## As<sub>3</sub>Ga<sub>4</sub>InP<sub>2</sub> (No. 160), (0001) in-plane biaxial strain of -1.2%
hybrid DFT (HSE06) results
calculated smallest direct gap: 1.496 eV
energy relative to the unstrained cell: 3.572 meV/atom
mean in-plane stress, positive in tension: -2.117 GPa

## Y3GaSe2 (Immm)
hybrid DFT (HSE06) results
elastic Debye temperature: 328.8 K

## BaCuSi (No. 194)
DFT (r2SCAN) results
lattice constant a: 4.176 Å
lattice constant c: 9.998 Å
density: 5.036 g/cm³
mean distance to the nearest neighbour: 2.765 Å

## AgAuS<sub>2</sub> (No. 12), uniaxial strain ε = -1% along [100]
HSE06+D3(BJ) results
lowest optical phonon at the zone centre (negative if imaginary): 37.10 cm⁻¹

## open-framework Si (Si24) (Cmcm), +2.25% shear strain between [010] and [001]
DFT (r2SCAN) results
calculated smallest direct gap: 0.775 eV
observed: unstrained Si (Cmcm): smallest direct gap 1.51 eV (single crystal, optical absorption)

## ordered GaP<sub>0.25</sub>Sb<sub>0.75</sub> (No. 8), (001) biaxial strain, ε<sub>∥</sub> = -2.4%, ε<sub>⊥</sub> = 0
DFT (r2SCAN) results
lowest optical phonon at the zone centre (negative if imaginary): 36.70 cm⁻¹

## Zr2GeC (R3m), on the lattice of Ti2GeC
r²SCAN+SOC results
density of states within about 0.2 eV of the Fermi level: 0.364 states/eV per atom
mean Fermi velocity: 5.656 10⁵ m/s

## AlB<sub>3</sub>N<sub>4</sub> (No. 215)
PET-OMAD-S+D3(BJ) (machine-learned potential) results
volume: 6.9 Å³ per atom

## S<sub>3</sub>Ti (No. 11)
SevenNet-0+D3(BJ) (machine-learned potential) results
highest zone-centre vibration of the computed cell: 537.0 cm⁻¹

## AuBa<sub>2</sub> (No. 225)
DFT-LDA results
volume: 38.2 Å³ per atom

## BiMgRb (No. 129), (110) in-plane biaxial strain of -0.75%
DFT (r2SCAN) results
volume: 35.6 Å³ per atom

## KNaMg2As2 (P4mm)
PBEsol+D3 results
calculated smallest direct gap: 0.999 eV